* PdTeI (P42/mmc): r²SCAN a-axis lattice constant 7.987 Å, c-axis lattice parameter 5.745 Å, mass per unit volume 6.541 g/cm3, ⟨d_NN⟩ 2.654 Å, min. internuclear distance 2.609 Å
* CrIrNi (P2₁/m, #11), (010)-oriented surface, 8.3 Å thick layer: vdW-DF-cx density of states within about 0.2 eV of the Fermi energy 1.009 states/eV per atom
* spodumene (AlLiO₆Si₂), (001)-oriented surface, 7.4 Å thick layer: r²SCAN+D3(BJ) ionization potential 6.5 eV
* Ga6AlN7 (R3m), Ge substituting for Ga (site 5 of 6), 16.7% Ge: MGGAC calculated occupied-unoccupied gap 0.000 eV
* PdPt₂Se₆ (P3̄1m, #162), two-dimensional crystal, thickness 1 layer: LDA calculated lowest direct bandgap 1.158 eV
* InNi₅P (P4/mmm, #123), Co_Ni (12-fold site), 1 out of 20: r²SCAN a-axis lattice constant 3.648 Å, c-axis lattice parameter 6.378 Å, mean distance between the dopant and its 12 nearest neighbours 2.621 Å, ΔV/V (per-atom volumes) -0.072 %
* ScZnGaAl (Pmmm), neutral Sc vacancy, 32-atom cell: r²SCAN average outward displacement of the defect's nearest neighbors -0.103 Å, largest host-atom relaxation distance 0.123 Å
* MgRhY₂ (P4/mmm, #123), V_Rh⁰, 32-atom cell, chemical potentials of the pure elements: optB88-vdW (remark: doubtful: it includes the strain energy of another functional's geometry) E_f 1.8 eV
* Fe₄TiZn₄₀Zr (F4̄3m, #216): r²SCAN-L volume 14 Å^3/atom
* BaAl2Si2 (I4/mmm), (101) surface, 4.0 Å film: SOGGA density of states within about 0.2 eV of the Fermi energy 0.542 states/eV per atom
* Ag₂AsMgS₄ (I4̄, #82), Cd_Ag (site 2 of 2), 1 out of 8: HSE06 ΔE_sub -1.4 eV
* B-Ta2O5 (C2/c), Mo substituting for Ta, 12.5% Mo: DD-r²SCANH (remark: doubtful) calculated maximum bandgap in the neighbourhood of the Fermi energy 2.466 eV; vs measured: undoped Ta2O5 (phase not stated): band gap 4.2 eV (300 K)
* AsCdNa (Pnma, #62), (001)-oriented surface, 8.0 Å thick layer: PBEsol surface energy γ 0.5 J/m²
* Co₄Rh₃ (R3m, #160), Ru_Co (site 3 of 4), x_Ru = 25%: r²SCAN a-axis lattice constant 2.642 Å, c-axis lattice parameter 44.59 Å, mean distance between the dopant and its 12 nearest neighbours 2.622 Å, ΔV/V (per-atom volumes) 3.539 %
* thorium chloride (I4₁/a, #88), (110)-oriented surface, 9.1 Å thick layer: r²SCAN surface energy γ 0.2 J/m²
* Ag₂KO₄V (I4̄2m, #121), neutral vanadium on the silver site, calculated in a cell of 32 atoms: DD-RSH-CAM calculated occupied-unoccupied gap 0.000 eV, total magnetization of the cell 4 μB, maximum site-projected spin moment 1.639 μB
* Ba₄Ir₂O₉ (P3̄m1, #164): LDA magnetic moment 0.2 μB/atom
* Se₆Sn₂Zr (P3̄1c, #163): SG4 (remark: doubtful: it includes the strain energy of another functional's geometry) formation enthalpy -0.6 eV/atom
* ClMnS₂Sb (Pnma, #62), (010)-oriented surface, 5.7 Å thick layer: r²SCAN (remark: not the ground state) surface energy γ 0.6 J/m²
* CGe₆SiSn₄ (Cm, #8): r²SCAN+rVV10 (remark: doubtful: it includes the strain energy of another functional's geometry) formation enthalpy 0.2 eV/atom
* AlLuSi (Cmcm, #63): r²SCAN a-axis lattice constant 3.947 Å, unit cell dimension b 9.999 Å, c-axis lattice parameter 5.578 Å; vs measured: a = 3.96, b = 10.049, c = 5.607 Å (295 K, powder X-ray diffraction, on the paper's own axes)
* In5N2As2Sb (R3m), (11-20) surface, 6.0 Å film: r²SCAN calculated lowest direct bandgap 0.624 eV
* Co₄Hf₃Si₄ (Immm, #71), Si_Co⁰, 33-atom cell, chemical potentials of the pure elements: PBEsol E_f 0.6 eV
* Se₃Ta₂ (P2₁/m, #11), (110)-oriented surface, 8.9 Å thick layer: PBEsol density of states within about 0.2 eV of the Fermi energy 0.467 states/eV per atom